Computed values

At the DFT-PBEsol level, orthorhombic Ca$_{2}$PtO$_{4}$ (#65) shows a bulk modulus B of 104 GPa.
At the PET-OMat-S+D3(BJ) (machine-learned potential) level, tetragonal Na$_{2}$CdSiSe$_{4}$ (#82) (remark: doubtful: it relaxed to a cell whose proportions differ from the given one's by over 8%) shows a volume per atom of 26.8 Å³/atom.
At the DFT-HSE06 level, cubic Sc$_{6}$Sn$_{2}$N (#225) shows a lowest Γ-point phonon frequency excluding acoustic modes (imaginary reported as negative) of 107.1 1/cm.
According to DFT (LDA), Zr3N (P6322) has a heat of formation of -1.25 eV/atom.
According to DFT-HSE06, beta-Cu2HgI4 (I-42m) (-1.5% uniaxial strain along [001]) has a mean transverse strain ε$_{trans}$ of 0.520 %.
According to DFT-HSE06, cubic Sn$_{3}$As$_{4}$ (#215) has a calculated lowest direct band-gap energy E$_{dir}$ of 1.127 eV.
At the Stillinger-Weber (force field) level, rhombohedral Cd$_{2}$HgZnSe$_{4}$ (#160) shows a bulk modulus B of 56 GPa.
At the DFT (LDA) level, cubic Ti$_{3}$In (#223) shows a heat of formation of -0.21 eV/atom.
According to DFT-PBEsol, Nd2O3 (C2/m) has a unit cell dimension a of 6.560 angstrom, a lattice parameter b of 3.767 angstrom, a cell length c of 5.879 angstrom, a mass per unit volume of 7.692 g/cm3, a ⟨d$_{NN}$⟩ of 2.340 angstrom and a conventional unit-cell parameter β of 90.14 °. In the lab, Nd2O3 (P-3m1) shows a density of 7.24 g/cm³ (293 K).
At the DFT-PBEsol level, tetragonal ScRuCo$_{2}$C (#123) (-2% biaxial strain in the (001) plane) shows a DOS near E$_{F}$ (about ±0.2 eV) of 0.468 states/eV per atom, a spin polarisation in the vicinity of the Fermi level of -17.38 %, a highest spin magnetic moment among all atomic sites of 0.466 μ_B, a strain energy E$_{s}$ of 15.52 meV/atom and a mean biaxial stress (tension positive) of -11.12 GPa.
At the DFT-r2SCAN level, tetragonal BaSrTe$_{2}$ (#123) shows a volume per atom of 41.1 Å³/atom.
At the DFT-PBEsol level, A15 V3Ge (Pm-3n) shows a volume per atom of 13.0 Å³/atom. As measured, V3Ge (Pm-3n) has a volume of 13.69 Å³/atom (diffraction).
At the DFT-r2SCAN level, CoS (F-43m) shows a DOS near E$_{F}$ (about ±0.2 eV) of 1.089 states/eV per atom and an average Fermi velocity of 4.519 10⁵ m/s.
According to DFT-r2SCAN, monoclinic Sr$_{2}$N$_{2}$Cl (#15) (-3% biaxial strain in the (001) plane) has a lowest Γ-point phonon frequency excluding acoustic modes (imaginary reported as negative) of 91.75 1/cm.
At the r2SCAN-L level, Mo4Cr (P-1) shows a calculated E$_{g}$ of 0.00 eV.
At the DFT-r2SCAN level, monoclinic KRbPdO$_{2}$ (#12) shows a mass per unit volume of 5.120 g/cm3, a ⟨d$_{NN}$⟩ of 2.363 angstrom, a unit cell dimension a of 9.354 angstrom, a lattice parameter b of 6.128 angstrom, a cell length c of 6.324 angstrom and a conventional unit-cell parameter β of 109.7 °.
At the DFT (LDA) level, orthorhombic Ag$_{2}$ZnSiS$_{2}$Se$_{2}$ (#42) shows a heat of formation of -0.43 eV/atom.
At the DFT-r2SCAN level, orthorhombic Ta$_{3}$W$_{6}$NbNi$_{2}$ (#71) shows a DOS near E$_{F}$ (about ±0.4 eV) of 0.790 states/eV per atom.
At the DFT-r2SCAN level, SiGe (Amm2) (remark: without LO-TO splitting) shows a highest-frequency Γ mode without LO–TO splitting of 477 1/cm. As measured, Si0.5Ge0.5 (diamond-type random alloy, Fd-3m) has a highest zone-centre phonon of 490 cm⁻¹ (film, 300 K, Raman scattering).
According to DFT-PBEsol, orthorhombic TiWB (#63) (remark: without LO-TO splitting) has a highest-frequency Γ mode without LO–TO splitting of 740 1/cm.
According to DFT-r2SCAN, YScZr (P3m1) has a volume per atom of 26.6 Å³/atom.
At the DFT-r2SCAN level, orthorhombic ZrSnO$_{4}$ (#65) (remark: without LO-TO splitting) shows a highest-frequency Γ mode without LO–TO splitting of 765 1/cm.
According to DFT-HSE06, ZrCu2Sn (P63/mmc) has a DOS near E$_{F}$ (about ±0.2 eV) of 0.141 states/eV per atom.
According to MACE-MPA-0 (machine-learned potential), cubic Pd$_{3}$Rh (#221) has a lowest Γ-point phonon frequency excluding acoustic modes (imaginary reported as negative) of 131.3 1/cm.